- Ta2CSi in Pmmn: r2SCAN volumetric mass density 11.89 g/cm^3, mean nearest-neighbour distance 2.246 angstrom, a 3.083 angstrom, unit-cell edge length b 4.785 angstrom, cell length c 7.610 angstrom, average distance from the Ta site to its 6 nearest neighbors 2.479 angstrom
- ScNbO4 in P-4m2, #115: PBE volumetric mass density 5.156 g/cm^3, mean nearest-neighbour distance 2.013 angstrom, a 3.515 angstrom, cell length c 5.262 angstrom, average distance from the Sc site to its 4 nearest neighbors 2.053 angstrom
- VOF in P21/c, #14: LDA volumetric mass density 4.939 g/cm^3, mean nearest-neighbour distance 1.980 angstrom, a 4.980 angstrom, unit-cell edge length b 4.782 angstrom, cell length c 4.951 angstrom, angle between the a and c axes of the conventional cell 101.5 deg; vs measured: VOF (rutile, P42/mnm): density 4.41 g/cm³ (X-ray density, X-ray cell)
- B11 TiCu: PBE volumetric mass density 6.387 g/cm^3, mean nearest-neighbour distance 2.609 angstrom, a 3.127 angstrom, cell length c 5.925 angstrom, minimum distance from Cu to any other atom 2.572 angstrom; vs measured: a = 3.108, c = 5.887 Å (γ, tetragonal); TiCu (amorphous): density 6.25 g/cm³
- CaIrO2S in P4/mmm, #123: PBE volumetric mass density 6.308 g/cm^3, mean nearest-neighbour distance 2.233 angstrom, a 3.889 angstrom, cell length c 5.158 angstrom, average distance from the Ir site to its 4 nearest neighbors 1.945 angstrom
- Ba2SrHf3O9 in Pmm2, #25: PBEsol volumetric mass density 8.125 g/cm^3, mean nearest-neighbour distance 2.229 angstrom, a 4.140 angstrom, unit-cell edge length b 12.42 angstrom, cell length c 4.141 angstrom, average distance from the Hf site to its 6 nearest neighbors 2.070 angstrom
- PtNi4Si10 in Immm: PBE volumetric mass density 5.595 g/cm^3, mean nearest-neighbour distance 2.370 angstrom, a 3.891 angstrom, unit-cell edge length b 5.576 angstrom, cell length c 19.44 angstrom, average distance from the Pt site to its 8 nearest neighbors 2.494 angstrom
- SnGeS2 in Pmc21, #26: rev-vdW-DF2 volumetric mass density 4.665 g/cm^3, mean nearest-neighbour distance 2.499 angstrom, a 3.841 angstrom, unit-cell edge length b 4.336 angstrom, cell length c 10.92 angstrom, average distance from the S site to its 3 nearest neighbors 2.577 angstrom
- CsCl-type RuAl: PBEsol volumetric mass density 8.073 g/cm^3, mean nearest-neighbour distance 2.577 angstrom, a 2.975 angstrom, average distance from the Ru site to its 8 nearest neighbors 2.577 angstrom; vs measured: density 7.95 g/cm³ (B2), a = 2.992 Å (diffraction)
- Ni3Sb in R-3m, #166: PBE volumetric mass density 8.393 g/cm^3, mean nearest-neighbour distance 2.487 angstrom, a 3.080 angstrom, cell length c 21.51 angstrom, average distance from the Sb site to its 12 nearest neighbors 2.843 angstrom
- GeSn3 in P2/m: LDA volumetric mass density 5.766 g/cm^3, mean nearest-neighbour distance 2.647 angstrom, a 7.678 angstrom, unit-cell edge length b 4.431 angstrom, cell length c 7.706 angstrom, angle between the a and c axes of the conventional cell 109.6 deg
- Sr2HfPbO6 in Fm-3m, #225: r2SCAN volumetric mass density 7.549 g/cm^3, mean nearest-neighbour distance 2.230 angstrom, a 8.330 angstrom, average distance from the Hf site to its 6 nearest neighbors 2.040 angstrom
- Ca3CSe in Pm-3m: PBEsol volumetric mass density 2.998 g/cm^3, mean nearest-neighbour distance 2.648 angstrom, a 4.891 angstrom, average distance from the Se site to its 12 nearest neighbors 3.459 angstrom
- CoPt2Si6 in I4/mmm, #139: PBE volumetric mass density 7.568 g/cm^3, mean nearest-neighbour distance 2.415 angstrom, a 3.919 angstrom, cell length c 17.65 angstrom, average distance from the Pt site to its 8 nearest neighbors 2.504 angstrom
- Pb2CGe in P3m1, #156: PBEsol volumetric mass density 8.440 g/cm^3, mean nearest-neighbour distance 2.445 angstrom, a 4.038 angstrom, cell length c 13.90 angstrom, first-shell ⟨d⟩ at the Pb site 2.479 angstrom
- HfNbC2 in R-3m, #166: PBE volumetric mass density 10.33 g/cm^3, mean nearest-neighbour distance 2.268 angstrom, a 3.222 angstrom, cell length c 15.85 angstrom, average distance from the Hf site to its 6 nearest neighbors 2.308 angstrom
- Ba2FeTaO6 in P4/mmm: PBE (remark: not the ground state) volumetric mass density 7.332 g/cm^3, mean nearest-neighbour distance 2.159 angstrom, a 4.028 angstrom, cell length c 8.480 angstrom, average distance from the Fe site to its 6 nearest neighbors 2.096 angstrom
- Cd4Te3Se in P-43m: PBEsol volumetric mass density 5.793 g/cm^3, mean nearest-neighbour distance 2.721 angstrom, a 6.393 angstrom, average distance from the Cd site to its 4 nearest neighbors 2.769 angstrom
- bcc Ag: PBE volumetric mass density 9.974 g/cm^3, mean nearest-neighbour distance 2.857 angstrom, a 3.299 angstrom, average distance from the Ag site to its 8 nearest neighbors 2.857 angstrom; vs measured: Ag (cubic close-packed, Fm-3m): density 10.5 g/cm³
- RuPdCo2Ge4 in Pm, #6: PBE volumetric mass density 8.768 g/cm^3, mean nearest-neighbour distance 2.423 angstrom, a 5.734 angstrom, unit-cell edge length b 3.185 angstrom, cell length c 6.387 angstrom, angle between the a and c axes of the conventional cell 90.31 deg
- PbSnAs2 in R3m: PBE volumetric mass density 5.500 g/cm^3, mean nearest-neighbour distance 2.690 angstrom, a 4.222 angstrom, cell length c 27.92 angstrom, first-shell ⟨d⟩ at the As site 2.738 angstrom
- WZrSiGe in Pmm2, #25: r2SCAN volumetric mass density 9.195 g/cm^3, mean nearest-neighbour distance 2.559 angstrom, a 3.516 angstrom, unit-cell edge length b 7.825 angstrom, cell length c 4.933 angstrom, average distance from the Zr site to its 12 nearest neighbors 2.975 angstrom
- FeCr2S4 in Fd-3m, #227, +1.2% uniaxial deformation along [110]: PBEsol volumetric mass density 4.179 g/cm^3, mean nearest-neighbour distance 2.260 angstrom, distance from iron to the closest atom in its first coordination shell 2.218 angstrom, longest Fe bond length in the first coordination shell 2.225 angstrom, ⟨ε⊥⟩ -0.370 %; vs measured: unstrained FeCr2S4 (daubreelite, spinel, Fd-3m): density 3.81 g/cm³
- zinc-blende ZnS in F-43m, -1% biaxial strain in the (001) plane: PBEsol volumetric mass density 4.240 g/cm^3, mean nearest-neighbour distance 2.314 angstrom, distance from sulfur to the closest atom in its first coordination shell 2.314 angstrom, longest S bond length in the first coordination shell 2.314 angstrom, strain perpendicular to the (001) plane 1.201 %; vs measured: unstrained ZnS (sphalerite, F-43m): density 4.079 g/cm³